Calculated properties

Task: estimate the PET-OMat-S (machine-learned potential) result for PtSi5C5Sn [P3m1].
Answer: volume 13 A^3/atom

Task: estimate the PET-OMAD-S (machine-learned potential) result for ScAlN2 [Cm].
Answer: volume 12 A^3/atom

Q: What does PET-OMat-S (machine-learned potential) give for LaVN2 [P4/mmm] (remark: not the ground state)?
A: The volume is 14 A^3/atom.

Q: What does MEAM (force field) give for trigonal Fe2MnNi9 [P-3m1] (biaxially strained by +3% in the (0001) plane)?
A: The volume is 12 A^3/atom.

Q: What does PET-OMAD-S (machine-learned potential) give for MgZr2N3I [P4/mmm]?
A: The volume is 15 A^3/atom.

Q: What does PET-OMAD-S (machine-learned potential) give for Hf5C3Si2 [C2/m] (at 3 GPa)?
A: The volume is 14 A^3/atom.

Q: What does PET-OMat-S (machine-learned potential) give for CoNiCu [P3m1] (+0.75% biaxial strain in the (10-10) plane)?
A: The volume is 11 A^3/atom.

Task: estimate the SevenNet-l3i5 (machine-learned potential) result for rhombohedral F4LiSc [R-3m].
Answer: volume 11 A^3/atom

Q: What does MACE-MPA-0 (machine-learned potential) give for InSc2AlN4 [P-4m2] (-1.5% uniaxial strain along [100])?
A: The volume is 14 A^3/atom.

Task: estimate the r²SCAN+rVV10 result for fcc Ir [Fm-3m].
Answer: volume 14 A^3/atom
Experiment gives Ir (Fm-3m) a volume of 14.15 Å³/atom (diffraction).

Q: What does LAK give for tetragonal Gd2O2Sb [I4/mmm]?
A: The volume is 21 A^3/atom.

Task: estimate the PBE+D3 result for trigonal As2Cd2Sr [P-3m1].
Answer: volume 26 A^3/atom

Q: What does DFT-PBE give for TiZrSe4 [Imma]?
A: The volume is 25 A^3/atom.
Experiment gives TiZrSe4 (P2/m) a volume of 23.13 Å³/atom (diffraction).

Task: estimate the PET-OMat-S (machine-learned potential) result for tetragonal Cr2N2NbTi [P4mm].
Answer: volume 11 A^3/atom

Task: estimate the DFT (r2SCAN) result for monoclinic Bi2Ni3Sn2 [C2/m].
Answer: volume 19 A^3/atom

Q: What does DFT-PBEsol give for monoclinic AuCuIn4Sn4 [C2] (biaxially strained by +0.75% in the (001) plane)?
A: The volume is 24 A^3/atom.